Simulation summary

In the lab, NbN (hexagonal epsilon-NbN, P63/mmc) shows a Poisson's ratio of 0.272 (ceramic, 300 K, ultrasonic interferometry), a longitudinal speed of sound of 8.77 km/s (ceramic, 300 K, ultrasonic interferometry), a transverse speed of sound of 4.91 km/s (ceramic, 300 K, ultrasonic interferometry) and a Debye temperature of 738 K (ceramic, 300 K, from elastic constants, ultrasonic interferometry). With PET-OMAD-S (machine-learned potential), we obtain for NbN (I41md) an elastic constant C44 of 167.9 GPa, a Poisson's ratio νH in the Hill approximation of 0.241, a longitudinal wave velocity of the polycrystalline aggregate of 8.057 km/s, a transverse sound velocity vt of the polycrystalline aggregate of 4.706 km/s and a ΘD (elastic) of 705.7 K. With DFT (PBEsol), we obtain for TiRuAgAl (I-4m2, tetragonal) an elastic constant C44 of 69.03 GPa, a Drude plasma energy ħω_p averaged over directions of 4.290 eV, a basal-plane Drude plasma energy ħω_p of 4.544 eV, an ωp ∥ c of 3.728 eV, a direction-averaged ρλ of 11.50 10⁻¹⁶ Ω m² and a basal-plane ρλ of 9.695 10⁻¹⁶ Ω m². Calculations on KRh2P2 (I4/mmm) with PET-OMAD-S (machine-learned potential) yield an elastic constant C44 of 23.78 GPa, a Poisson's ratio νH in the Hill approximation of 0.226, a longitudinal wave velocity of the polycrystalline aggregate of 4.452 km/s, a transverse sound velocity vt of the polycrystalline aggregate of 2.650 km/s and a ΘD (elastic) of 325.0 K. When CdTe (F-43m) at ambient pressure is measured, the longitudinal speed of sound is 3.08 km/s. When CdTe (cubic, F-43m) at ambient pressure is measured, the C44 is 20.4 GPa. When CdTe (sphalerite, F-43m) at ambient pressure is measured, the Debye temperature is 158 K (best fit to thermal property data). When CdTe (zincblende, F-43m) at ambient pressure is measured, the Poisson's ratio is 0.41 and the transverse speed of sound is 1.7 km/s (300 K). Calculations on zinc-blende CdTe (F-43m) (at 1 GPa) with DFT (PBEsol) yield an elastic constant C44 of 19.38 GPa, a Poisson's ratio νH in the Hill approximation of 0.365, a longitudinal wave velocity of the polycrystalline aggregate of 3.285 km/s, a transverse sound velocity vt of the polycrystalline aggregate of 1.513 km/s and a ΘD (elastic) of 157.6 K. Calculations on AgCuSn2 (P-3m1, trigonal) with SevenNet-0 (machine-learned potential) yield an elastic constant C44 of 16.97 GPa, a Poisson's ratio νH in the Hill approximation of 0.417, a longitudinal wave velocity of the polycrystalline aggregate of 3.155 km/s, a transverse sound velocity vt of the polycrystalline aggregate of 1.190 km/s and a ΘD (elastic) of 144.3 K. With PET-OMAD-S (machine-learned potential), we obtain for PbFI (P4/nmm, tetragonal) an elastic constant C44 of 3.33 GPa, a Poisson's ratio νH in the Hill approximation of 0.262, a longitudinal wave velocity of the polycrystalline aggregate of 1.857 km/s, a transverse sound velocity vt of the polycrystalline aggregate of 1.054 km/s and a ΘD (elastic) of 117.1 K. Calculations on ordered Ga0.5Al0.5P (P-4m2, tetragonal) with PET-OMAD-S (machine-learned potential) yield an elastic constant C44 of 56.55 GPa, a Poisson's ratio νH in the Hill approximation of 0.271, a hardness (Vickers, empirical estimate) of 6.574 GPa, a longitudinal wave velocity of the polycrystalline aggregate of 6.533 km/s, a transverse sound velocity vt of the polycrystalline aggregate of 3.662 km/s and a ΘD (elastic) of 444.9 K. Calculations on B2 ScAu with DFT (PBEsol) yield an elastic constant C44 of 57.05 GPa, a Poisson's ratio νH in the Hill approximation of 0.328, a longitudinal wave velocity of the polycrystalline aggregate of 4.097 km/s, a transverse sound velocity vt of the polycrystalline aggregate of 2.075 km/s and a ΘD (elastic) of 259.9 K. Experimentally, Sc (P63/mmc) has a C44 of 27.7 GPa (hcp, single crystal, 298 K), a Poisson's ratio of 0.279 (hcp, α, 298 K), a longitudinal speed of sound of 5.57 km/s (polycrystal, transducer transit time), a transverse speed of sound of 3.07 km/s (polycrystal, transducer transit time) and a Debye temperature of 345.3 K (α, 0 K, calorimetric). Calculations on hcp Sc (P63/mmc, hexagonal) with PET-MAD-S 1.6 (machine-learned potential) yield an elastic constant C44 of 34.93 GPa, a Poisson's ratio νH in the Hill approximation of 0.208, a longitudinal wave velocity of the polycrystalline aggregate of 5.649 km/s, a transverse sound velocity vt of the polycrystalline aggregate of 3.430 km/s and a ΘD (elastic) of 384.7 K. Calculations on PtS (P42/mmc, tetragonal) with PET-OMAD-S (machine-learned potential) yield an elastic constant C44 of 26.46 GPa, a Poisson's ratio νH in the Hill approximation of 0.399, a longitudinal wave velocity of the polycrystalline aggregate of 4.111 km/s, a transverse sound velocity vt of the polycrystalline aggregate of 1.684 km/s and a ΘD (elastic) of 215.4 K. With PET-MAD-S 1.6 (machine-learned potential), we obtain for HfAl2 (P6/mmm, hexagonal) an elastic constant C44 of 88.78 GPa, a Poisson's ratio νH in the Hill approximation of 0.251, a longitudinal wave velocity of the polycrystalline aggregate of 5.365 km/s, a transverse sound velocity vt of the polycrystalline aggregate of 3.094 km/s and a ΘD (elastic) of 394.4 K. Calculations on MoRhCo2 (P4/mmm, tetragonal) with MACE-MPA-0 (machine-learned potential) yield an elastic constant C44 of 165.7 GPa, a Poisson's ratio νH in the Hill approximation of 0.268, a longitudinal wave velocity of the polycrystalline aggregate of 6.406 km/s, a transverse sound velocity vt of the polycrystalline aggregate of 3.604 km/s and a ΘD (elastic) of 511.7 K. As measured, Y (P63/mmc) at ambient pressure has a Debye temperature of 256 K (low temperature). As measured, Y (hexagonal, P63/mmc) at ambient pressure has a C44 of 25.3 GPa (single crystal, 200 K). As measured, Y (α, P63/mmc) at ambient pressure has a Poisson's ratio of 0.243, a longitudinal speed of sound of 4280 m/s and a transverse speed of sound of 2420 m/s, or 2.42 km/s. Calculations on hexagonal close-packed Y (P = 2 GPa) with PET-OMAD-S (machine-learned potential) yield an elastic constant C44 of 21.87 GPa, a Poisson's ratio νH in the Hill approximation of 0.274, a longitudinal wave velocity of the polycrystalline aggregate of 3.756 km/s, a transverse sound velocity vt of the polycrystalline aggregate of 2.097 km/s and a ΘD (elastic) of 224.3 K. With PET-MAD-S 1.6 (machine-learned potential), we obtain for InCu2Sb (P-6m2, hexagonal) an elastic constant C44 of 37.94 GPa, a Poisson's ratio νH in the Hill approximation of 0.358, a longitudinal wave velocity of the polycrystalline aggregate of 3.817 km/s, a transverse sound velocity vt of the polycrystalline aggregate of 1.796 km/s and a ΘD (elastic) of 226.7 K. With DFT (PBEsol), we obtain for InBNP (P3m1) an elastic constant C44 of 48.90 GPa, a Poisson's ratio νH in the Hill approximation of 0.263, a longitudinal wave velocity of the polycrystalline aggregate of 6.788 km/s, a transverse sound velocity vt of the polycrystalline aggregate of 3.848 km/s and a ΘD (elastic) of 532.2 K. With DFT (PBEsol), we obtain for RbO2 (I4/mmm, tetragonal) (in the unit cell of BaO2) an elastic constant C44 of -8.04 GPa. With MACE-MPA-0 (machine-learned potential), we obtain for AlCu (P63/mmc, hexagonal) an elastic constant C44 of 54.21 GPa, a Poisson's ratio νH in the Hill approximation of 0.307, a longitudinal wave velocity of the polycrystalline aggregate of 5.857 km/s, a transverse sound velocity vt of the polycrystalline aggregate of 3.090 km/s and a ΘD (elastic) of 431.8 K. Experimentally, ZrAl3 (I4/mmm) has a Poisson's ratio of 0.19 (single crystal) and a Debye temperature of 575 K (from elastic constants, from measured room-temperature elastic constants). With DFT (PBEsol), we obtain for L12 ZrAl3 an elastic constant C44 of 79.86 GPa, a Poisson's ratio νH in the Hill approximation of 0.232, a longitudinal wave velocity of the polycrystalline aggregate of 6.939 km/s, a transverse sound velocity vt of the polycrystalline aggregate of 4.098 km/s and a ΘD (elastic) of 527.3 K. Calculations on Li2AuSn (F-43m) (at 16 GPa) with DFT (PBEsol) yield an elastic constant C44 of 69.17 GPa and a Poisson's ratio νH in the Hill approximation of 0.382. Calculations on Li2CaPbO4 (I-42m, tetragonal) with DFT (PBEsol) yield an elastic constant C44 of 22.43 GPa. Calculations on CdMg2Bi2 (P-3m1) with PET-MAD-S 1.6 (machine-learned potential) yield an elastic constant C44 of 7.16 GPa, a Poisson's ratio νH in the Hill approximation of 0.423, a longitudinal wave velocity of the polycrystalline aggregate of 2.763 km/s, a transverse sound velocity vt of the polycrystalline aggregate of 1.011 km/s and a ΘD (elastic) of 111.8 K. As measured, YCo3B2 (P6/mmm) has a Debye temperature of 573 K (calorimetric, specific heat). With PET-OMAD-S (machine-learned potential), we obtain for YCo3B2 (P6/mmm, hexagonal) an elastic constant C44 of 127.3 GPa, a Poisson's ratio νH in the Hill approximation of 0.275, a longitudinal wave velocity of the polycrystalline aggregate of 6.838 km/s, a transverse sound velocity vt of the polycrystalline aggregate of 3.807 km/s and a ΘD (elastic) of 576.2 K. Calculations on AlB2P2As (I-4m2, tetragonal) with PET-OMAD-S (machine-learned potential) yield an elastic constant C44 of 86.67 GPa, a Poisson's ratio νH in the Hill approximation of 0.250, a hardness (Vickers, empirical estimate) of 10.94 GPa, a longitudinal wave velocity of the polycrystalline aggregate of 7.953 km/s, a transverse sound velocity vt of the polycrystalline aggregate of 4.593 km/s and a ΘD (elastic) of 616.3 K. Calculations on fcc Ba with DFT (PBEsol) yield an elastic constant C44 of 10.75 GPa. Calculations on Al3As2Sb (I-4m2, tetragonal) with PET-OMAD-S (machine-learned potential) yield an elastic constant C44 of 42.62 GPa, a Poisson's ratio νH in the Hill approximation of 0.273, a hardness (Vickers, empirical estimate) of 4.877 GPa, a longitudinal wave velocity of the polycrystalline aggregate of 5.135 km/s, a transverse sound velocity vt of the polycrystalline aggregate of 2.869 km/s and a ΘD (elastic) of 325.8 K. With PET-OMAD-S (machine-learned potential), we obtain for KSbO3 (R-3, rhombohedral) an elastic constant C44 of 22.18 GPa, a Poisson's ratio νH in the Hill approximation of 0.295, a longitudinal wave velocity of the polycrystalline aggregate of 4.977 km/s, a transverse sound velocity vt of the polycrystalline aggregate of 2.685 km/s and a ΘD (elastic) of 358.1 K. Calculations on HfTaC (P3m1, trigonal) with PET-MAD-S 1.6 (machine-learned potential) (remark: doubtful: the cell is unstable against strain in DFT) yield an elastic constant C44 of 76.01 GPa, a Poisson's ratio νH in the Hill approximation of 0.263, a longitudinal wave velocity of the polycrystalline aggregate of 4.908 km/s, a transverse sound velocity vt of the polycrystalline aggregate of 2.782 km/s and a ΘD (elastic) of 374.9 K. When NbP (tetragonal non-centrosymmetric, I41md) at ambient pressure is measured, the C44 is 109 GPa (single crystal, 77 K, ultrasound pulse-echo). Calculations on NbP (I41md) (at 12 GPa) with DFT (PBEsol) yield an elastic constant C44 of 118.6 GPa, a Poisson's ratio νH in the Hill approximation of 0.285, a longitudinal wave velocity of the polycrystalline aggregate of 7.756 km/s, a transverse sound velocity vt of the polycrystalline aggregate of 4.254 km/s and a ΘD (elastic) of 576.1 K. With SevenNet-l3i5 (machine-learned potential), we obtain for WNbAlC (P-6m2, hexagonal) an elastic constant C44 of 71.21 GPa, a Poisson's ratio νH in the Hill approximation of 0.326, a longitudinal wave velocity of the polycrystalline aggregate of 5.316 km/s, a transverse sound velocity vt of the polycrystalline aggregate of 2.700 km/s and a ΘD (elastic) of 372.0 K. Calculations on Ca2PbN2 (I4/mmm) with PET-OMat-S (machine-learned potential) yield an elastic constant C44 of 52.44 GPa, a Poisson's ratio νH in the Hill approximation of 0.225, a longitudinal wave velocity of the polycrystalline aggregate of 5.113 km/s, a transverse sound velocity vt of the polycrystalline aggregate of 3.046 km/s and a ΘD (elastic) of 383.1 K. Calculations on rock-salt CaSe (Fm-3m, cubic) (P = 1 GPa) with DFT (PBEsol) yield an elastic constant C44 of 27.44 GPa, a Poisson's ratio νH in the Hill approximation of 0.235, a longitudinal wave velocity of the polycrystalline aggregate of 5.125 km/s, a transverse sound velocity vt of the polycrystalline aggregate of 3.017 km/s and a ΘD (elastic) of 341.4 K. Calculations on YScGaN3 (P3m1, trigonal) with PET-OMAD-S (machine-learned potential) yield an elastic constant C44 of 71.59 GPa, a Poisson's ratio νH in the Hill approximation of 0.330, a longitudinal wave velocity of the polycrystalline aggregate of 6.933 km/s, a transverse sound velocity vt of the polycrystalline aggregate of 3.495 km/s and a ΘD (elastic) of 515.9 K.